formula; symmetry; system; functional; remark; result; experiment
CO2 (carbon dioxide); Cmce, orthorhombic; -; DFT-LDA; -; bulk modulus B0 16 GPa; CO2 (Pa-3): bulk modulus 8 GPa (from measured speeds of sound)
CuInTe2 (copper indium ditelluride); Pmn21, orthorhombic; -; HSE06 hybrid DFT; -; calculated bandgap 0.32 eV; CuInTe2 (I-42d): band gap 1.06 eV
B11 TiAu; P4/nmm; +3% biaxial strain in the (110) plane, other dimensions held; TM; -; "optical reflectance for 589 nm light 58.37 %; refractive index n (λ = 589 nm) 3.090; optical constant k at λ = 589 nm 3.600; refractive index n (λ = 193 nm) 1.311; optical constant k at λ = 193 nm 2.408"; -
CoMn4Ni4Pt; P4/m, tetragonal; biaxially strained by +3% in the (001) plane; DFT (PBEsol); not the ground state; "density of electronic states g(E) within roughly 0.2 eV on either side of the Fermi level 1.009 states/eV per atom; spin polarization around the Fermi energy 15.22 %; largest local magnetic moment (spin contribution) 3.148 Bohr magnetons; strain energy per atom 11.43 meV/atom; mean in-plane stress (negative in compression) 4.591 GPa"; -